r2SCAN+rVV10 predicts that the potassium cobalt selenide KCoSe₂ (I4̄2d, tetragonal) has a crystal density of 4.31 g/cm³, an energy relative to the most stable decomposition products of 77 meV atom⁻¹, an atomization energy per atom of 3.51 eV atom⁻¹ and an electronic DOS g(EF) of 0.08 per eV per atom.
DFT-PBE gives intermetallic KLi₂Bi (Fm3̄m, cubic) a formation energy per atom of -0.43 eV atom⁻¹.
DFT-r2SCAN gives Rb5OCl3 (P4/mmm) a formation energy per atom of -1.79 eV atom⁻¹.
DFT-r2SCAN gives the cerium iridium germanide CeIr₅Ge₂ (Immm, orthorhombic) a maximum on-site magnetic moment of 0.53 Bohr magnetons, a μ_0M_s of 0.00 T, a magnitude of the spin polarisation of the Fermi-level density of states of 0.0 % and an energetic preference for ferromagnetism over the lowest-lying alternative ordering of -2 meV per magnetic atom.
r2SCAN+rVV10 gives the cesium niobium iodide CsNb₆I₁₁ (P6₃22, hexagonal) a crystal density of 5.48 g/cm³, an energy relative to the most stable decomposition products of -21 meV atom⁻¹ and an atomization energy per atom of 3.91 eV atom⁻¹.
r2SCAN+D4 predicts that SbSeOF₇ (P1, triclinic) has an atomic volume of 14.9 A^3/atom.
DFT-r2SCAN gives K2PdClF3 (P1) a formation energy per atom of -2.17 eV atom⁻¹.
DFT-PBE predicts that tetragonal perovskite KCrF₃ has a maximum on-site magnetic moment of 3.04 Bohr magnetons, a μ_0M_s of 0.00 T and an energetic preference for ferromagnetism over the lowest-lying alternative ordering of -11 meV per magnetic atom. Measurements on KCrF3 (monoclinic perovskite (I112/m), C2/m) find an ordered moment of 3.34 μB (for Cr, 10 K, neutron powder diffraction).
r2SCAN+rVV10 predicts that Cu2NiSnSe4 (C2) has a maximum on-site magnetic moment of 1.16 Bohr magnetons, a μ_0M_s of 0.00 T, a magnitude of the spin polarisation of the Fermi-level density of states of 0.0 % and an energetic preference for ferromagnetism over the lowest-lying alternative ordering of -51 meV per magnetic atom.
AFQMC on cohesion (with the RPA's size correction) predicts that the lithium calcium beryllium nitride Li₂CaBeN₂ (R3̄m, rhombohedral) has an AFQMC cohesive energy of 3.88 eV atom⁻¹ and a ratio of the correlation contribution to the total cohesive energy of 41 %.
DFT-r2SCAN predicts that wurtzite-stannite Cu₂ZnGeTe₄ has a crystal density of 5.92 g/cm³, an energy relative to the most stable decomposition products of 16 meV atom⁻¹ and an atomization energy per atom of 3.00 eV atom⁻¹. When Cu2ZnGeTe4 (stannite, I-42m) is measured, the density is 6.067 g/cm³ (300 K, X-ray).
DFT-r2SCAN predicts that intermetallic MgPtAu₄ (Cm, monoclinic) has a calculated band gap of 0.00 eV.
DFT-r2SCAN predicts that intermetallic Tc₃Ru (P6₃/mmc, hexagonal) has a formation energy per atom of -0.05 eV atom⁻¹.
DFT-r2SCAN predicts that full-Heusler Sr₂AuBi has an atomic volume of 31.6 A^3/atom.
DFT-HSE06 predicts that TlBi2O4Br (P4/mmm) has a calculated direct band gap of 2.99 eV.
DFT-r2SCAN gives Mn6Au2Sn (Fmmm) an atomic volume of 16.1 A^3/atom.
DFT-r2SCAN gives Tl₄SnTeS₂ (I4/mcm, tetragonal) (treated as non-magnetic) a crystal density of 8.05 g/cm³ and an atomization energy per atom of 2.83 eV atom⁻¹.
DFT-r2SCAN gives the manganese rhenium nitride MnReN₂ (P6₃/mmc, hexagonal) an atomic volume of 11.1 A^3/atom.
r2SCAN+U predicts that the magnesium manganese vanadium oxide Mg₄Mn₅V₆O₂₄ (I4̄, tetragonal) has a net magnetization of 0.13 μB per atom.
DFT-r2SCAN predicts that rock-salt RhN has a crystal density of 9.72 g/cm³, an atomization energy per atom of 4.33 eV atom⁻¹ and an electronic DOS g(EF) of 1.249 per eV per atom.
GW (G0W0 from r2SCAN) predicts that the strontium tin nitride SrSnN₂ (R3̄m, rhombohedral) has a calculated band gap of 2.08 eV.
DFT-r2SCAN predicts that Li₆AsF₃ (P4/nmm, tetragonal) has a crystal density of 2.36 g/cm³, an energy relative to the most stable decomposition products of 119 meV atom⁻¹ and an atomization energy per atom of 3.61 eV atom⁻¹.
DFT-r2SCAN gives NH₄SnI₃ (R3m, rhombohedral) a formation energy per atom of -0.47 eV atom⁻¹.
r2SCAN+rVV10 predicts that NbI2Br2 (C2/m) has a formation energy per atom of -0.78 eV atom⁻¹.
DFT-PBE gives intermetallic ScPdPtGa (F4̄3m, cubic) a formation energy per atom of -0.93 eV atom⁻¹.
DFT-r2SCAN gives the tantalum tungsten boride Ta₂WB₂ (P4/mbm, tetragonal) a calculated band gap of 0.00 eV.
r2SCAN+U gives Rb2FeO3 (Ama2) a net magnetization of 0.00 μB per atom.
DFT-r2SCAN predicts that the calcium copper phosphide CaCu₄P₂ (P4₂/mnm, tetragonal) has a net magnetization of 0.00 μB per atom.
DFT-r2SCAN predicts that the plutonium niobium oxide PuNbO₄ (C2/c, monoclinic) has a net magnetization of 0.00 μB per atom.
DFT-r2SCAN predicts that RbNiBr3 (Pm-3m) has a maximum on-site magnetic moment of 1.46 Bohr magnetons, a μ_0M_s of 0.00 T and an energetic preference for ferromagnetism over the lowest-lying alternative ordering of -238 meV per magnetic atom.
the learned potential PET-MAD, at its own relaxed structure and not DFT's predicts that the cadmium palladium telluride CdPdTe (P4/nmm, tetragonal) has an equilibrium volume predicted by a machine-learned interatomic potential of 22.14 A^3/atom, an E_f (MLIP energies, MLIP-relaxed geometries) of -0.333 eV atom⁻¹ and a ML-potential decomposition energy (negative if stable, all structures relaxed with the same potential) of 161 meV atom⁻¹.
HSE06+D3 gives the rubidium palladium oxide RbPd₃O₆ (Cm, monoclinic) a calculated direct band gap of 2.08 eV, a crystal density of 5.29 g/cm³ and an energy relative to the most stable decomposition products of 68 meV atom⁻¹.